Calculated properties

diffusion Monte Carlo on cohesion (with LDA's fixed nodes, against r2SCAN+rVV10) run on BaBr2O6 [C2/c, No. 15] finished: DMC correction to the cohesive energy = -0.26 eV per atom
G0W0@HSE06 with spin-orbit coupling run on As2Ge2Te5 [P-3m1, No. 164] finished: signed inversion gap at the G0W0 level (negative when bands are inverted) = 0.44 eV, class margin from G₀W₀ quasiparticle energies = 0.44 eV
r2SCAN+U run on BaMn3O38Ti18 [R-3, No. 148] finished: mean atomic volume = 11 Å3/atom [experiment: volume = 10.95 Å³/atom (diffraction)]
r²SCAN run on ilmenite-type BiNaO3 finished: total magnetic moment per atom = 0.0 μ_B/atom